Computed values

SevenNet-l3i5 (machine-learned potential) run on hexagonal ordered Si0.5Ge0.5 (space group P6_3/mmc) finished: shear modulus (Hill average) = 22.36 GPa, Young's modulus (Hill average) = 61.85 GPa, energy relative to the Imm2 structure = 257.7 meV/atom, Poisson's ratio (Hill average) = 0.383, longitudinal speed of sound in a polycrystal = 5.028 km/s, transverse speed of sound in a polycrystal = 2.192 km/s
PET-MAD-S 1.6+D3(BJ) (machine-learned potential) run on marcasite-type RuSb2 finished: lowest optical phonon at the zone centre (negative if imaginary) = 91.44 cm⁻¹
GGA-PBEsol run on WMn2Sn (space group Fm-3m) (remark: doubtful) finished: density of states within about 0.2 eV of the Fermi level = 0.334 states/eV per atom
GGA-PBE run on MnP-type NiSi (space group Pnma), +2% uniaxial strain along [001] finished: lattice constant a = 5.163 Å, lattice constant b = 3.333 Å, lattice constant c = 5.715 Å, density = 5.861 g/cm³, mean distance to the nearest neighbour = 2.291 Å, shortest distance from Ni to its first shell of neighbours = 2.291 Å [experiment: NiSi (Pnma): a = 5.173, b = 3.338, c = 5.605 Å (diffraction, on the paper's own axes); unstrained NiSi (Pnma): density 5.927 g/cm³ (X-ray)]
GGA-PBE run on Fe (space group Fm-3m) (remark: doubtful) finished: volume = 10 Å³ per atom [experiment: Fe (Im-3m): volume 11.78 Å³/atom (diffraction)]
HSEsol run on BiMnO2S (space group P4mm) finished: largest spin moment on one atom = 3.359 μB
r2SCAN meta-GGA run on L12 Al3Y (space group Pm-3m) finished: volume = 19 Å³ per atom
GGA-PBE run on tetragonal CuIn2Te4 (space group I-4) finished: density of states within about 0.2 eV of the Fermi level = 0.524 states/eV per atom
GGA-PBE run on orthorhombic ordered Mg0.75Zn0.25O (space group Cmmm), +2.4% biaxial strain in the (001) plane, other dimensions held (remark: without LO-TO splitting) finished: top optical phonon = 510 cm⁻¹
HSE06@PBE run on monoclinic CdPTe3 (space group C2/m), -4.5% biaxial strain in the (001) plane (remark: doubtful: the step to a band edge, which was taken from another method's bands, may not hold here) finished: calculated band gap = 0.6 eV
r2SCAN meta-GGA run on CaGa2C2 (space group P2/m) finished: density of states within about 0.2 eV of the Fermi level = 0.298 states/eV per atom
SevenNet-0+D3(BJ) (machine-learned potential) run on monoclinic Cu2InO4Sc (space group C2/m) finished: volume = 13 Å³ per atom